Calculated properties

1. CaAsO$_{3}$ (space group Fm-3m, no. 225): SevenNet-l3i5 (machine-learned potential) elastic stiffness c11 262.4 GPa, elastic stiffness c12 101.7 GPa, elastic stiffness c44 -210.8 GPa
2. NaAgH$_{2}$O$_{2}$ (space group Pma2, no. 28): PBEsol theoretical bandgap energy 1.34 eV
3. Sr2PdO3 (space group Immm), +1.5% biaxial strain in the (100) plane, other dimensions held: MACE-MPA-0 (machine-learned potential) lowest zone-center optical phonon frequency (negative if imaginary) -59.90 cm⁻¹
4. CsH2PO4 (space group P21/m), +2.25% shear strain between [001] and [010]: LDA electron effective mass 0.46 mₑ
5. NaGaTe₂ (space group I4/mcm, No. 140): HSE06@PBE theoretical lowest direct band-gap energy E$_{dir}$ 0.842 eV
6. fcc Rh: PBE average volume per atom 14.2 Å³/atom [experimental value: volume 13.75 Å³/atom (diffraction)]
7. GeSi$_{2}$O$_{6}$ (space group C222, no. 21), +3% strain applied along the [010] axis: LAK (remark: doubtful) reciprocal of the direction-averaged inverse hole effective mass 3.073 mₑ
8. Sr$_{2}$ZrSnO$_{6}$ (space group I4/m, no. 87): rigid-ion Morse (force field) lowest zone-center optical phonon frequency (negative if imaginary) -45.21 cm⁻¹
9. YN (space group P6$_{3}$/mmc, no. 194): HSE06 theoretical lowest direct band-gap energy E$_{dir}$ 1.976 eV [experimental value: YN (Fm-3m): smallest direct gap 1.45 eV (powder, optical absorption edge)]
10. ordered InTe$_{0.5}$Se$_{0.5}$, 2D sheet: PBE+D3(BJ) theoretical lowest direct band-gap energy E$_{dir}$ 1.175 eV
11. In$_{3}$GaPAs$_{3}$ (space group Pm, no. 6), (100)-plane biaxial strain: +2.4%: PBEsol theoretical bandgap energy 0.00 eV
12. SrMnPb2 (space group P4/nmm): PET-OMat-S (machine-learned potential) polycrystalline shear modulus in the Voigt-Reuss-Hill approximation 14.29 GPa, Hill Young's modulus E$_{H}$ 36.77 GPa, Poisson's ratio (Hill) 0.286, polycrystalline longitudinal elastic wave velocity v$_{l}$ 2.535 km/s, transverse acoustic velocity v$_{T}$ in polycrystalline form 1.387 km/s, elastic Debye temperature θ$_{D}$ 146.4 K
13. Gd2GeAs2 (space group Ibam): PBE+U a-axis length 5.905 Å, cell length b 15.66 Å, unit cell dimension c 5.747 Å
14. Li7TaO6 (space group R3): PBEsol (remark: doubtful) electron effective mass 2.39 mₑ
15. Al2PbSnO6 (space group Pmm2): SevenNet-l3i5 (machine-learned potential) lowest zone-center optical phonon frequency (negative if imaginary) -291.5 cm⁻¹
16. AgAl2NbCo8 (space group P3m1): PET-OMat-S (machine-learned potential) bulk elastic modulus 159 GPa